Al<sub>5</sub>Cu<sub>4</sub>Ag<sub>3</sub> [No. 35], at 5 GPa by PET-OMat-S (machine-learned potential) → mean atomic volume 14.8 Å³ per atom
NaAgO [Pnma], at 8 GPa by PET-OMAD-S (machine-learned potential) → mean atomic volume 12.7 Å³ per atom [experimental value: NaAgO (I-4m2) at ambient pressure: volume 17.37 Å³/atom (diffraction)]
ZnHgS<sub>2</sub> [No. 156] by optB88-vdW → mean atomic volume 22.9 Å³ per atom
SnTi<sub>2</sub>Ba<sub>3</sub>O<sub>9</sub> [No. 123] by optB88-vdW → mean atomic volume 13.6 Å³ per atom
In<sub>3</sub>Sc<sub>2</sub>Y<sub>3</sub>N<sub>8</sub> [No. 8], +1% biaxial strain in the (010) plane by DFT (PBEsol) → mean atomic volume 13.1 Å³ per atom
Sn<sub>2</sub>Ni<sub>3</sub>PdSi<sub>2</sub> [No. 6], -0.5% biaxial strain in the (001) plane by PET-OMAD-S (machine-learned potential) → mean atomic volume 15.0 Å³ per atom
tetragonal perovskite TiPbO<sub>3</sub>, -3.6% biaxial strain in the (001) plane by DFT (PBEsol) → mean atomic volume 13.1 Å³ per atom [experimental value: unstrained TiPbO3 (P4mm): volume 12.66 Å³/atom (90 K, diffraction)]
AlGa<sub>3</sub>Sb<sub>4</sub> [No. 160], +2% uniaxial strain along [0001] by r²SCAN+D3(BJ) → mean atomic volume 29.0 Å³ per atom